Within LAK, the (11-20) surface of CaGaGeH (P3m1) (10.4 Å film) is found to have an electron affinity of 3.6 eV. Within TPSS, a substitutional C impurity at the N site in wurtzite InN (1 in 18) (remark: doubtful: the moment doesn't fit the electron count, so bands are partly filled on this k-mesh) is found to have a net spin moment of the cell of 0.823 μB and a largest spin moment on one atom of 0.149 μB. Experimentally, undoped BN (P-6m2) has an optical gap of 6.04 eV (deep-UV cryogenic micro-photoluminescence of the exciton). Within r2SCAN+rVV10, a substitutional C impurity at the N site (site 1 of 2) in hexagonal BN (P6̄m2, #187) (4.17% C) is found to have a calculated widest gap near the Fermi level of 3.110 eV and a calculated gap between filled and empty levels of 1.083 eV. A neutral Te-on-Se antisite in Pb3CdSe2Te2 (R-3m) (32-atom cell, from the pure elements) was studied in DFT (LDA), where its formation energy equals 0.4 eV. When GeS2 (P21/c) is measured, the formation enthalpy is -125 kJ/mol (at 298 K, by fluorine bomb calorimetry). Within r2SCAN+D3(BJ), GeS₂-II (remark: doubtful: it includes the strain energy of another functional's geometry) is found to have a formation energy of -0.5 eV/atom. Within EAM (force field), monoclinic Ni-Cu compound Ni₂Cu₃ (C2/m, #12) is found to have a volume of 12 Å³/atom. Neutral antisite Ag on the Se sublattice in tetragonal InAgSe₂ (32-atom cell, from the pure elements) was studied in DFT (LDA) (remark: doubtful: it includes the strain energy of another functional's geometry), where its formation energy equals 2.5 eV. Experiment gives AlN (phase not stated) an electron affinity of 1.9 eV (clean surface, approximate). The (110) surface plane of B1 AlN (5.7 Å film) was studied in DFT-HSE06, where its electron affinity equals 3.5 eV. Within DFT-r2SCAN, a neutral missing Ti atom (site 3 of 4) in orthorhombic HfTi₇N₄ (hafnium titanium nitride) (Amm2, #38) (24-atom cell) is found to have a density of states within about 0.4 eV of the Fermi level of 0.549 states/eV per atom. A sheet of GaSe was studied in DFT-HSE06, where its electron affinity equals 3.2 eV. Within DFT-PBEsol, a neutral missing Be atom in orthorhombic BeCo₂O₃ (beryllium cobalt oxide) (Imm2, #44) (30-atom cell) is found to have a net spin moment of the cell of 0.000 μB and a largest spin moment on one atom of 2.194 μB. Within DFT-r2SCAN, the (010) surface plane of hexagonal Ti₂SiGe (P6̄m2, #187) (3.5 Å film) (remark: doubtful: it includes the strain energy of another functional's geometry) is found to have a surface energy of 1.5 J/m2. Within PET-OMAD-S (machine-learned potential), the (110) surface plane of monoclinic Os-Ru-Al compound OsRuAl₄ (C2/m, #12) (8.8 Å film) is found to have a surface energy of 2.4 J/m2. Within DFT-PBEsol, the (100) surface plane of tetragonal ZrSiTe (P4/nmm, #129) (7.4 Å film) is found to have a surface energy of 1.6 J/m2. Within DFT-PBE, the (001) surface plane of MnP-type NiSi (Pnma, #62) (11.0 Å film) (remark: doubtful: it includes the strain energy of another functional's geometry) is found to have a surface energy of 2.0 J/m2. Within DFT-PBEsol, triclinic PbSn₇S₂Se₂Te₄ (P1, #1) is found to have a density of 6.531 g/cm³, a mean distance to the nearest neighbour of 2.950 Å, a lattice constant a of 7.425 Å, a lattice constant b of 8.616 Å, a lattice constant c of 8.621 Å and a mean distance from Pb to its 6 nearest neighbours of 3.092 Å.